[SevenNet-l3i5+D3(BJ) (machine-learned potential)] Ca₂GeO₄ in #139, P = 16 GPa: volume per atom = 10.8 Å³ per atom; vs measured: Ca2GeO4 (Pnma) at ambient pressure: volume 14.46 Å³/atom (295 K, diffraction)